Computed values

Q: What does LDA give for rhombohedral B₂AsSb (R3m)?
A: The volume is 15.3 Å³/atom.

Task: estimate the GFN1-xTB (tight binding) result for wurtzite InP.
Answer: volume 26.7 Å³/atom
When InP (F-43m) is measured, the volume is 25.27 Å³/atom (diffraction).

Q: What does LDA give for monoclinic Ag₂CdGeTe₂Se₂ (C2)?
A: The volume is 28.0 Å³/atom.

Q: What does EAM (force field) give for orthorhombic Ta₅Pt (Cmmm)?
A: The volume is 17.9 Å³/atom.

Task: estimate the PBEsol result for orthorhombic NaCuSe (Cmcm) (pressure: 4 GPa).
Answer: volume 18.8 Å³/atom
As measured, NaCuSe (P4/nmm) at ambient pressure has a volume of 19.11 Å³/atom (diffraction).

Q: What does rSCAN give for cubic Rh₂ZnAl (Fm-3m)?
A: The volume is 13.3 Å³/atom.

Q: What does PBEsol give for tetragonal LiRbS (P4₂/mmc)?
A: The volume is 29.3 Å³/atom.
As measured, LiRbS (P4/nmm) has a volume of 23.67 Å³/atom (diffraction).

Task: estimate the r²SCAN result for monoclinic CdMg₃ZnS₂Te₃ (Cm) ((001) biaxial strain, ε = -2.4%).
Answer: volume 27.8 Å³/atom